First-principles data

| formula | space group | case | method | result | lab value |
|---|---|---|---|---|---|
| zinc-blende aluminium arsenide | F-43m, No. 216 | (111) in-plane biaxial strain of +2%, no out-of-plane cell relaxation | r2SCAN+D4 | wavenumber of the lowest-lying optical phonon at the Brillouin zone centre (negative if imaginary) 343.0 1/cm; mean clamped-ion dielectric constant 8.353; directionally averaged long-wavelength refractive index 2.890; refractive index difference ne − no -0.030 | unstrained AlAs (F-43m): electronic permittivity = 8.16; unstrained AlAs (zincblende, F-43m): refractive index = 3.1 (300 K) |
| ZnBe4S5 | R3m, No. 160 | - | GGA-PBEsol | wavenumber of the lowest-lying optical phonon at the Brillouin zone centre (negative if imaginary) 71.59 1/cm; mean clamped-ion dielectric constant 5.524; directionally averaged long-wavelength refractive index 2.350; refractive index difference ne − no 0.021 | - |
| kesterite copper zinc tin selenide | I-4, No. 82 | (100) in-plane biaxial strain of +0.5% | GGA-PBEsol | wavenumber of the lowest-lying optical phonon at the Brillouin zone centre (negative if imaginary) 59.49 1/cm | - |
| ZnCo4Sc | F-43m, No. 216 | under uniaxial strain of +1.5% in the [111] direction | r²SCAN | wavenumber of the lowest-lying optical phonon at the Brillouin zone centre (negative if imaginary) 126.0 1/cm | - |
| lithium niobite | P63/mmc, No. 194 | (10-10) in-plane biaxial strain of +1% | GGA-PBEsol | wavenumber of the lowest-lying optical phonon at the Brillouin zone centre (negative if imaginary) 64.16 1/cm; mean clamped-ion dielectric constant 8.532; directionally averaged long-wavelength refractive index 2.921 | - |
| iron monoboride | Cmcm, No. 63 | - | PET-OMat-S (machine-learned potential) | wavenumber of the lowest-lying optical phonon at the Brillouin zone centre (negative if imaginary) 246.0 1/cm | - |
| In4Mo | Im-3m, No. 229 | - | WC | wavenumber of the lowest-lying optical phonon at the Brillouin zone centre (negative if imaginary) 25.35 1/cm | - |
| In6P3BiSb2 | P3m1, No. 156 | - | r²SCAN | wavenumber of the lowest-lying optical phonon at the Brillouin zone centre (negative if imaginary) 21.03 1/cm | - |
| AuAgNa2Se2 | P-6m2, No. 187 | - | DFT-LDA | wavenumber of the lowest-lying optical phonon at the Brillouin zone centre (negative if imaginary) -53.38 1/cm | - |
| PtTe | R-3m | +1.2% uniaxial strain along [1-100] | rVV10 | wavenumber of the lowest-lying optical phonon at the Brillouin zone centre (negative if imaginary) 79.40 1/cm | - |
| NiGe | Pmmn | - | GGA-PBEsol | wavenumber of the lowest-lying optical phonon at the Brillouin zone centre (negative if imaginary) 124.0 1/cm | - |
| WSnSSe3 | P3m1, No. 156 | at the lattice parameters of TiWSSe3 | rVV10 | wavenumber of the lowest-lying optical phonon at the Brillouin zone centre (negative if imaginary) 25.45 1/cm | - |